crystal; theory; elastic constant C33 [GPa]; elastic constant C44 [GPa]; elastic constant C66 [GPa]; measured
hexagonal tungsten carbide; r2SCAN0; 1106; 354; 276; C33 = 972 GPa (single crystal, ultrasonic pulse-echo), C44 = 328 GPa (single crystal, ultrasonic pulse-echo)